Calculated properties

r²SCAN with independent particles and HSE06's gap run on Al4Ge2O8(OH)F3 (Pc), gap: HSE06, wavelength: 589, thickness: 500 finished: variation of the optical absorption onset with polarisation = 0.45 eV, absorption coefficient at 589 nm = 0.00 per μm, photovoltaic efficiency limit for an absorber thickness of 500 nm = 0.0 %, ion-clamped dielectric constant within the independent-particle approximation (IPA) = 2.70, constringence = 76.8
r²SCAN with independent particles and HSE06's gap run on inverse spinel zinc orthostannate (Imma), gap: HSE06, wavelength: 589, thickness: 500 finished: variation of the optical absorption onset with polarisation = 0.20 eV, absorption coefficient at 589 nm = 0.00 per μm, photovoltaic efficiency limit for an absorber thickness of 500 nm = 0.9 %, ion-clamped dielectric constant within the independent-particle approximation (IPA) = 3.72, constringence = 29.5 [measured: Zn2SnO4 (Fd-3m): electronic permittivity = 4.06 (film, optical reflectance)]